## Mg2NiAg (space group Fm-3m), neutral Ag vacancy, 32-atom cell
HSE results
N(E) within ~0.4 eV of EF: 0.331 states/eV per atom

## ZrCd₃ (space group Pm3̄m), (111) facet, film thickness 7.5 Å
HSE03 results
remark: doubtful: it includes the strain energy of another functional's geometry
surface energy σ: 1.18 J/m²

## LiSrBi (space group P4/nmm), (100) surface, 12.0 Å film
PBEsol+D3(BJ) results
calculated bandgap energy: 0.25 eV

## SrSn2Te3 (space group C2/m), P substituting for Te (site 1 of 2), 1 in 15
r2SCAN-L results
calculated maximum bandgap in the neighbourhood of the Fermi energy: 0.885 eV
calculated HOMO-LUMO gap: 0.000 eV

## Pd₃ZnO₆ (space group Cmmm), Znᵢ×, vs. pure elements, 40 atoms/cell
SOGGA11 results
remark: doubtful: it includes the strain energy of another functional's geometry
defect formation energy: 1.66 eV

## BaCrO4 (space group I41/a), Mo substituting for Cr, 1 in 10
optB88-vdW results
calculated maximum bandgap in the neighbourhood of the Fermi energy: 2.853 eV
calculated HOMO-LUMO gap: 2.853 eV
experiment: undoped BaCrO4 (Pnma): band gap 2.63 eV

## VCr₇ (space group I4/mmm)
HSE results
N(E) within ~0.2 eV of EF: 0.418 states/eV per atom

## Y₂Sc₂Ge₂N (space group I4/mmm), (100) facet, film thickness 8.5 Å
GGA-PBEsol results
surface energy σ: 1.52 J/m²

## Nb₅Si₃ (pentaniobium trisilicide) (space group Fmmm), Fe_Si (site 1 of 3), 1/12 substitution
r²SCAN results
unit-cell parameter a: 9.325 Å
unit-cell parameter b: 9.327 Å
c-axis length: 11.88 Å
average nearest-neighbor distance at the 10-coordinate dopant site: 2.785 Å
relative change in volume per atom: 0.320 %

## CoNiW₂P₄ (space group P3̄m1), v_W×, vs. pure elements, 32 atoms/cell
HSE results
remark: doubtful: it includes the strain energy of another functional's geometry
defect formation energy: 2.82 eV

## HfPt₂S₃Se₃ (space group P3m1), P_S (site 1 of 3), 1/12 substitution
DFT-LDA results
remark: doubtful: the moment doesn't fit the electron count, so bands are partly filled on this k-mesh
net magnetic moment of the simulation cell (spin only): 0.552 μB
maximum local spin moment: 0.087 μB

## ZrCoBC (space group P4/nmm), (100) facet, film thickness 5.0 Å
r²SCAN results
surface energy σ: 3.11 J/m²

## CaLaFe₂O₆ (space group Pmn2₁)
HISS results
maximum local spin moment: 4.004 μB

## NaAlSe2 (space group I-42d)
HSE results
calculated bandgap energy: 3.70 eV

## MgPSe3, sheet
r²SCAN results
IP: 6.27 eV

## Au₂ZnGa₂ (space group P6₃/mmc), Cd_Au, 1/12 substitution
r2SCAN+SOC results
N(E) within ~0.4 eV of EF: 0.328 states/eV per atom

## AuAl (space group P4/nmm), (101) facet, film thickness 8.8 Å
r²SCAN results
calculated bandgap energy: 0.00 eV
experiment: bulk AuAl (phase not stated): band gap 0 eV (metallic, no gap)

## Mg₂Cr₂O₇ (space group C2/m)
r2SCAN+rVV10 results
maximum local spin moment: 0.904 μB

## Pt₇SnSb₂ (space group I4/mmm), (100) facet, film thickness 4.0 Å
r²SCAN results
surface energy σ: 1.33 J/m²

## La₂FeAlO₆ (space group I4/m), Cd_Fe, 1/4 substitution
r2SCAN+rVV10 results
remark: not the ground state
net magnetic moment of the simulation cell (spin only): 14 μB
maximum local spin moment: 4.001 μB

## Heusler-type trimanganese silicide
MACE-MPA-0 (machine-learned potential) results
volume per atom: 10.9 Å³ per atom
experiment: volume 11.67 Å³/atom (diffraction)

## Cs₂AgF₅ (space group P4/mmm), Ba_Cs, doped with 12.5% barium
r2SCAN0 results
remark: doubtful: a hybrid seldom loses a moment, so this one has probably kept a false state from its start
calculated maximum bandgap in the neighbourhood of the Fermi energy: 3.397 eV
calculated HOMO-LUMO gap: 0.000 eV
net magnetic moment of the simulation cell (spin only): 0.000 μB
maximum local spin moment: 0.000 μB

## Co2AlSi, (110) film, about 8 Å thick (on the ordered crystal's own axes), with In for the outermost Al
GGA-PBEsol results
N(E) within ~0.2 eV of EF: 0.710 states/eV per atom
maximum local spin moment: 0.388 μB

## Ru₄IrNiAl₆ (space group P4mm)
vdW-DF-cx results
N(E) within ~0.4 eV of EF: 0.538 states/eV per atom

## YMnGe, (001) film, ≈14-Å-thick layer, indices in the ordered crystal's lattice basis
PBEsol+DMFT results
calculated bandgap energy: 0.00 eV

## YScO3 (space group Pnma)
HSE12 results
calculated bandgap energy: 6.94 eV
experiment: YScO3 (phase not stated): band gap 5.8 eV (film, co-sputtered on Ge)

## RuPdGa₂ (space group Cmmm)
r²SCAN results
N(E) within ~0.4 eV of EF: 0.256 states/eV per atom

## TaNiAl₂, (110) film, film thickness ~8 Å, plane indexed on the ordered lattice, Ga replacing the outermost Al atoms
HSE results
N(E) within ~0.2 eV of EF: 0.394 states/eV per atom

## Li2ZnSi (space group P-3m1), Al substituting for Zn, 1 in 18
HSE results
remark: doubtful
substitution energy: 0.13 eV

## Fr2Na3I5 (space group C2/m), Ca substituting for Na (6-fold site), 1 in 9
HSE results
remark: doubtful: it includes the strain energy of another functional's geometry
substitution energy: 0.92 eV

## Ge₂MgSb₇Te₁₄ (space group Cm), pair in the far arrangement
PET-MAD-S 1.6 (machine-learned potential) results
remark: doubtful: it includes the strain energy of another functional's geometry
pairwise interaction energy ΔE_int (positive = repulsive): 0.057 eV

## CaMn₂As₂ (space group P3̄m1), Te_As, 1/12 substitution
GGA-PBEsol results
N(E) within ~0.4 eV of EF: 0.534 states/eV per atom
net magnetic moment of the simulation cell (spin only): 0.029 μB
maximum local spin moment: 3.526 μB